Simulation summary

Crystal	Space group	Case	Functional	Result	expt.
Bi₂O₉Si₃	P6₃/m	bismuth-site vanadium, 1 in every 4 substituted	DFT (r2SCAN)	lattice parameter a 6.707 Å; cell parameter along the c axis 9.567 Å; average nearest-neighbor distance at the 3-coordinate dopant site 1.885 Å; change in average atomic volume -3.234 %	-
As₄Ge₂Sn	P4̄2m	germanium-site gallium (GaGe), 1 in every 8 substituted	DFT (r2SCAN)	lattice parameter a 5.524 Å; cell parameter along the c axis 5.718 Å; average nearest-neighbor distance at the 4-coordinate dopant site 2.494 Å; change in average atomic volume -0.309 %	-
Zr3TiWSi3	P-6c2	Sc substituting for Zr, 1 in 12	DFT (r2SCAN)	lattice parameter a 7.755 Å; cell parameter along the c axis 5.285 Å; average nearest-neighbor distance at the 15-coordinate dopant site 3.111 Å; change in average atomic volume -0.027 %	-
NiC₄N₂H₈O₄	C2/m	-	r²SCAN+rVV10	lattice parameter a 7.515 Å; lattice parameter b 8.232 Å; cell parameter along the c axis 5.370 Å	a = 7.571, b = 8.345, c = 5.397 Å (293 K, X-ray diffraction, on the paper's own axes)
IrPZr	Pnma	-	DFT (r2SCAN)	lattice parameter a 6.529 Å; lattice parameter b 3.829 Å; cell parameter along the c axis 7.379 Å; D_calc 11.32 g/cc; ⟨dNN⟩ 2.524 Å; minimum interatomic distance 2.436 Å	-
spinel magnesium orthogermanate	-	magnesium-site beryllium (BeMg), 1 in every 8 substituted	DFT (r2SCAN)	lattice parameter a 8.224 Å; change in average atomic volume -0.887 %	-
Ag₂MgSe₄Sn	I4̄	tin-site lead (PbSn), 1 in every 4 substituted	DFT (r2SCAN)	lattice parameter a 6.116 Å; cell parameter along the c axis 11.81 Å; average nearest-neighbor distance at the 4-coordinate dopant site 2.667 Å; change in average atomic volume 0.717 %	-
ordered Hf₀.₆Zr₀.₄S₁.₈Se₀.₂	P3m1	-	r²SCAN+D3(BJ)	lattice parameter a 3.658 Å; cell parameter along the c axis 29.49 Å	-
ordered Si₀.₅Sn₀.₅	Cm	tin-site gallium (GaSn) (next to 4 Si), 6.25% Ga-doped	DFT (r2SCAN)	lattice parameter a 14.19 Å; lattice parameter b 4.163 Å; cell parameter along the c axis 7.325 Å; average nearest-neighbor distance at the 4-coordinate dopant site 2.486 Å; change in average atomic volume -1.673 %	-
M'-lutetium orthotantalate	P2/c	-	DFT (r2SCAN)	lattice parameter a 5.055 Å; lattice parameter b 5.426 Å; cell parameter along the c axis 5.232 Å	a = 5.237, b = 5.424, c = 5.058 Å (M'-type fergusonite, P2/a, ceramic, P2/a setting, powder XRD, on the paper's own axes)
Ga6PAs5	Pm	-	DFT (r2SCAN)	lattice parameter a 6.898 Å; lattice parameter b 3.982 Å; cell parameter along the c axis 9.744 Å	-
CePtSi	I4₁md	-	DFT (r2SCAN)	lattice parameter a 4.122 Å; cell parameter along the c axis 14.65 Å; D_calc 9.692 g/cc; ⟨dNN⟩ 2.651 Å; minimum interatomic distance 2.403 Å	a = 4.202, c = 14.484 Å (LaPtSi type)
CuPt₇	Fm3̄m	platinum-site nickel (NiPt) (next to 12 Pt), 1 in every 28 substituted	DFT (r2SCAN)	lattice parameter a 7.780 Å; average nearest-neighbor distance at the 12-coordinate dopant site 2.712 Å; change in average atomic volume -0.969 %	-
NaCl-type scandium monoselenide	-	scandium-site palladium (PdSc), 1 in every 16 substituted	DFT (r2SCAN)	lattice parameter a 5.484 Å; average nearest-neighbor distance at the 6-coordinate dopant site 2.630 Å; change in average atomic volume 1.250 %	-
Ag₄Al₃Cu	P2/m	-	DFT (r2SCAN)	lattice parameter a 4.871 Å; lattice parameter b 2.860 Å; cell parameter along the c axis 9.048 Å; D_calc 7.590 g/cc; ⟨dNN⟩ 2.740 Å; ∠(a, c) of the conventional cell 90.97 deg	-
ordered Ta₀.₅Nb₀.₅MoP₂	P3m1	phosphorus-site chlorine (ClP) (site 3 of 8), 4.17% Cl-doped	DFT (r2SCAN)	lattice parameter a 3.276 Å; cell parameter along the c axis 26.10 Å; average nearest-neighbor distance at the 6-coordinate dopant site 2.559 Å; change in average atomic volume 0.234 %	-
copper zinc tin selenide	I4̄2m	-	DFT (r2SCAN)	lattice parameter a 5.695 Å; cell parameter along the c axis 11.41 Å	a = 5.688, c = 11.401 Å (powder XRD)
FePt₄	R3̄m	-	DFT-PBEsol	lattice parameter a 2.733 Å; cell parameter along the c axis 33.52 Å	-
Mg2Ga2S5	P-3m1	-	HSE06+D3	lattice parameter a 3.687 Å; cell parameter along the c axis 15.31 Å; D_calc 3.210 g/cc; ⟨dNN⟩ 2.337 Å; mean interlayer distance 15.31 Å	-
Sr9CaSi6	C2/m	Ba substituting for Sr (4-fold site), 1 in 18	DFT (r2SCAN)	lattice parameter a 11.37 Å; lattice parameter b 15.86 Å; cell parameter along the c axis 8.042 Å; average nearest-neighbor distance at the 4-coordinate dopant site 3.355 Å; change in average atomic volume 0.623 %	-
calcium dichloride	P4₂/mnm	calcium-site sodium (NaCa), 1 in every 8 substituted	DFT (r2SCAN)	lattice parameter a 6.416 Å; cell parameter along the c axis 4.152 Å; average nearest-neighbor distance at the 6-coordinate dopant site 2.780 Å; change in average atomic volume 0.063 %	-
sulfur(VI) oxide	P2₁/c	oxygen-site selenium (SeO) (site 2 of 3), 1 in every 24 substituted	r²SCAN+D3(BJ)	lattice parameter a 6.126 Å; lattice parameter b 4.065 Å; cell parameter along the c axis 9.738 Å; avg. dopant–NN distance 1.993 Å; change in average atomic volume 11.65 %	-
Au3Sn3Bi	R-3	-	DFT (r2SCAN)	lattice parameter a 8.242 Å; cell parameter along the c axis 18.85 Å; D_calc 10.38 g/cc; ⟨dNN⟩ 2.790 Å; minimum interatomic distance 2.746 Å	-
AlMgZn	P6̄2m	-	DFT (r2SCAN)	lattice parameter a 6.781 Å; cell parameter along the c axis 3.949 Å	-